In the lab, unstrained Si (Fd-3m) shows a smallest direct gap of 3.4 eV (298 K, at Γ). mBJ predicts that hexagonal diamond Si [P63/mmc] (+0.75% shear strain between [0001] and [1-100]) has a calculated smallest direct gap of 1.732 eV.

r²SCAN gives BaAl2HfO6 [P21/c] (at 2.5 GPa) a calculated smallest direct gap of 4.701 eV.

GW (G₀W₀@PBE) gives Al2 La1 O6 Y1 [#44] (under an applied pressure of 12 GPa) a calculated smallest direct gap of 5.925 eV.

rev-vdW-DF2 gives P2 S3 [#11] (remark: doubtful: the gap is so narrow that the bands may be crossed or inverted) a calculated smallest direct gap of 0.149 eV.

vdW-DF3-opt1 gives C5H5N3O [P-1] (at 2 GPa) a calculated smallest direct gap of 2.043 eV.

In the lab, N2 O1 Ta1 Y1 (alloy, Pnma) at ambient pressure shows a band gap of 2.1 eV (diffuse reflectance). HSE06 predicts that N2 O1 Ta1 Y1 [#26] (under an applied pressure of 10 GPa) has a calculated smallest direct gap of 3.193 eV.

B1WC predicts that C2 Ge1 O4 [#15] has a calculated smallest direct gap of 3.939 eV.

r²SCAN predicts that ordered Cd0.125Zn0.875Se [#156] has a calculated smallest direct gap of 1.463 eV.

r2SCANh gives InWN3 [Pmc21] (+3% biaxial strain in the (001) plane, other dimensions held) a calculated smallest direct gap of 1.891 eV and a median of the energy distribution of optical transitions of 4.596 eV.

HSE06+D3(BJ) gives C12H16NiO2S8 [#2] a calculated smallest direct gap of 0.957 eV and a directionally averaged hole effective mass (harmonic mean) of 1.312 m0.

HSE06+D3(BJ) predicts that Ge1 S4 Te1 [#10] (lattice parameters set to SnTeS4 values) has a calculated smallest direct gap of 0.940 eV.

DD-r2SCANH gives C3 N6 Y2 [#167] a calculated smallest direct gap of 6.543 eV.

HSE06 predicts that Hg1 Pb2 Se5 Zn2 [#160] has a calculated smallest direct gap of 1.052 eV.

HSE06 predicts that Hg1 Rb2 Se4 Sn1 [#121] (lattice parameters set to K2HgSnSe4 values) has a calculated smallest direct gap of 2.494 eV and a directionally averaged hole effective mass (harmonic mean) of 0.713 m0.

PBEsol predicts that Al1 K1 O8 Se2 [#164] (under an applied pressure of 8 GPa) has a calculated smallest direct gap of 3.104 eV.

HSE06 gives Na2 Se4 Si1 Zn1 [#82] a calculated smallest direct gap of 3.328 eV and a directionally averaged hole effective mass (harmonic mean) of 0.579 m0.

As measured, unstrained SiC (cubic, F-43m) has a smallest direct gap of 6.0 eV (300 K). GW (G₀W₀@PBE) gives β-SiC ((111) in-plane biaxial strain of +2%, no out-of-plane cell relaxation) a calculated smallest direct gap of 5.424 eV.

DD-RSH-CAM gives C8H10N2O6 [#1] (under an applied pressure of 1.5 GPa) a calculated smallest direct gap of 7.064 eV.

HSEsol predicts that Ca1 Se5 Sn4 [#166] (shear strain of +3.6% between the [0001] and [11-20] directions) has a calculated smallest direct gap of 0.177 eV.

MN12-SX predicts that Ag1 Br6 Cs2 Cu1 [#139] (+2% (001) biaxial strain) has a calculated smallest direct gap of 0.619 eV.

PBE0-1/3 predicts that As1 Li3 O4 [#218] (-3% (001) biaxial strain) has a calculated smallest direct gap of 7.732 eV and a median of the energy distribution of optical transitions of 14.20 eV.

HSE06 predicts that KNaSr2Cl6 [R3] (+2.25% uniaxial strain along [11-20]) has a calculated smallest direct gap of 6.602 eV, a strain-induced change in total energy of 0.933 meV atom⁻¹ and a σ (uniaxial, tension positive) of 0.480 GPa.

HSE06 predicts that B7PAs2Sb4 [R3m] has a calculated smallest direct gap of 1.632 eV.

HSE06 gives Cd2GeSiP4 [I-4] a calculated smallest direct gap of 2.112 eV.